compound, symmetry, system, measured, functional, remark, result
orthorhombic Sb2Se3, Pnma, "sheet, 1 layer", Sb2Se3 (Pnma): electron affinity = 4.15 eV, rev-vdW-DF2, -, electron affinity (EA) 4.59 eV
epsilon-indium monoselenide, -, "nanosheet, layer count 1", "InSe (layered, R3m): electron affinity = 4.45 eV (few layers)", HSEsol, -, electron affinity (EA) 4.16 eV
CuCoSi₂, Pmc2₁, "Ni_Co, sublattice concentration 1/8", -, r²SCAN+rVV10, -, density of states within about 0.4 eV of the Fermi energy 0.289 states/eV per atom
ordered Si₀.₅Ge₀.₅, P6̄m2, -, -, GFN1-xTB (tight binding), -, volume 23.2 Å³/atom
ordered Mg₀.₈Zn₀.₂O, Immm, -, -, SevenNet-0+D3(BJ) (machine-learned potential), -, volume 9.4 Å³/atom
VC, P-6m2, "(11-20) surface, 5.6 Å film", -, PBEsol, -, electron spin polarization in an energy window around EF 1.24 %; largest local spin magnetic moment μ_spin 0.097 μB
brookite TiO2, Pbca, -, volume = 10.72 Å³/atom (diffraction), PBE, -, volume 11.0 Å³/atom
gadolinium aluminate, R3̄c, -, GdAlO3 (Pnma): optical gap = 7.08 eV (host exciton energy), HSEsol, "doubtful: the step to a band edge, which was taken from another method's bands, may not hold here", calculated bandgap energy 6.35 eV
SnGe2SeTe2, Cm, "(010) surface, 6.3 Å film", -, HSE06@PBE, -, electron affinity (EA) 3.90 eV
L10 CuNi, -, -, -, SevenNet-0 (machine-learned potential), -, volume 11.3 Å³/atom
TaTi₃Si₈, Amm2, "Sb_Si (next to 4 Si, 1 Ta and 3 Ti), 4.17% Sb-doped", -, PBE, -, density of states within about 0.4 eV of the Fermi energy 0.397 states/eV per atom
ordered Ga₀.₅Al₀.₅Sb, Cm, -, -, PBE, -, a-axis length 6.365 Å; unit cell dimension b 5.475 Å; unit-cell parameter c 6.302 Å; D_calc 5.929 g/cc; average distance from each atom to its closest neighbor 2.828 Å; lattice angle β of the conventional cell 119.8 degrees
ilmenite cadmium metastannate(112̄0), R3̄, 11.0 Å thin film, -, revPBE, -, electron affinity (EA) 5.26 eV
TaSiC₂, P3m1, -, -, PBEsol, -, a-axis length 3.202 Å; unit-cell parameter c 21.86 Å
ZnAu₃, P6̄m2, -, -, PBEsol, -, density of states within about 0.4 eV of the Fermi energy 0.308 states/eV per atom
Ga₃In₃As₂P₃Sb, Pm, -, -, PBE, -, energy relative to the composition-weighted average of In₃Ga₃As₅Sb and In₃Ga₃P₅Sb in their Pm forms 4.398 meV/atom